compound  space group  system  functional  V/N [Å^3/atom]  experiment
Zr4C  No. 221  -  DFT-LDA  18.6  -
Ta5VPd2  P-4m2  -  DFT (PBEsol)  16.4  -
Cu3YAs2  No. 164  -  SCAN+rVV10  15.8  -
Ta2ZrN  No. 129  -  r2SCAN meta-GGA  15.4  -
RuPdBaSiGe  No. 21  1/1 superlattice  DFT-LDA  19.9  -
Zn2NiCuGe  No. 13  2/2 superlattice  MACE-MPA-0 (machine-learned potential)  14.6  -
GaAgSeS  No. 25  1/1 superlattice  optPBE-vdW  24.2  -
Zr2Nb2AlGa  P4/nmm  2 + 2 superlattice  r2SCAN meta-GGA  19.2  -
Zn4CuCaBaGe3  No. 25  1/1 superlattice  r2SCAN meta-GGA  19.7  -
SnAlTi6  No. 187  1/1 superlattice  SevenNet-0 (machine-learned potential)  17.4  -
cesium tin iodide (CsSnI3)  No. 160  -  PET-OMat-S (machine-learned potential)  50.8  CsSnI3 (Pnma): volume = 43.59 Å³/atom (300 K, diffraction)
Ag3Mg3Pt2  No. 166  1/1 superlattice  rSCAN  16.7  -
Ga2Gd  No. 191  -  DFT (PBEsol)  20.6  volume = 21.30 Å³/atom (diffraction)
Ni4CoNb  No. 216  -  DFT (PBEsol)  11.5  -
Cu3Zn3Au2  No. 47  1/1 superlattice  r2SCAN meta-GGA  13.9  -
ordered Hf0.5Zr0.5C  No. 194  -  DFT (PBEsol)  12.5  -